DFT results

Ta2MnPd9 [P4/mmm] | r2SCAN+rVV10 | cell volume per atom 15.0 A^3/atom
Ba<sub>2</sub>ZnF<sub>6</sub> [I4/mmm] | DD-r2SCANH | energy at which optical absorption first reaches 10 per micrometre 10.99 eV | reflectance at 589 nm 3.707 % | refractive index at 589 nm 1.477 | extinction coefficient at 589 nm 0.000 | refractive index at 193 nm 1.534 | extinction coefficient at 193 nm 0.000
TaSbRh<sub>6</sub> [P4/mmm], uniaxial strain ε = -1.2% along [110] | r²SCAN | mean transverse strain ε<sub>trans</sub> 0.321 %
SrPb<sub>2</sub>Se<sub>3</sub> [Immm] | HSE06 | computed band gap 1.85 eV
indium monobromide [Cmcm], under biaxial strain of -3% in the (010) plane | PET-OMAD-S+D3(BJ) (machine-learned potential) (remark: without LO-TO splitting) | highest phonon wavenumber at q = 0 (without LO–TO splitting) 107 cm⁻¹
Hf4WC2N3 [I4mm] | OFR2 | DOS near E<sub>F</sub> (about ±0.2 eV) 0.342 states/eV per atom
Zn4HgSeTe4 [P1], +1.6% biaxial strain in the (001) plane | vdW-DF-cx | computed minimum vertical band gap 0.670 eV
Y<sub>6</sub>WO<sub>12</sub> [R-3] | PET-OMAD-S (machine-learned potential) | cell volume per atom 13.3 A^3/atom; vs lab value: volume = 13.45 Å³/atom (diffraction)
Hf<sub>2</sub>ZrNbS<sub>8</sub> [P3m1], at p = 8 GPa | r2SCAN+D3(BJ) | DOS near E<sub>F</sub> (about ±0.4 eV) 0.220 states/eV per atom
Ti<sub>7</sub>W<sub>5</sub> [Cmmm], under biaxial strain of +3% in the (001) plane | PBEsol | DOS near E<sub>F</sub> (about ±0.4 eV) 1.423 states/eV per atom | strain energy E<sub>s</sub> 20.41 meV per atom | half-trace of the in-plane stress tensor (compression negative) 6.819 GPa
Ni<sub>8</sub>Mg [I4/mmm] | HISS (remark: doubtful) | cell volume per atom 12.6 A^3/atom
C<sub>12</sub>H<sub>12</sub>Cl<sub>4</sub>CuN<sub>2</sub> [P-1] | optB88-vdW | highest spin magnetic moment among all atomic sites 0.467 Bohr magnetons
Ta<sub>3</sub>Pt<sub>2</sub> [I4/mmm] | MACE-MPA-0 (machine-learned potential) | K<sub>0</sub> 198 GPa
YLuPt<sub>2</sub>In<sub>4</sub> [Amm2] | MACE-MPA-0 (machine-learned potential) | cell volume per atom 22.1 A^3/atom
MnCo<sub>3</sub>Pt<sub>2</sub>Ni<sub>2</sub> [P-4m2], at p = 4 GPa | TM | magnetic moment 1.35 μ_B/atom
CdMn<sub>3</sub>Se<sub>2</sub>Te<sub>2</sub> [R3m], at p = 1.5 GPa | PBEsol (remark: not the ground state) | magnetic moment 1.81 μ_B/atom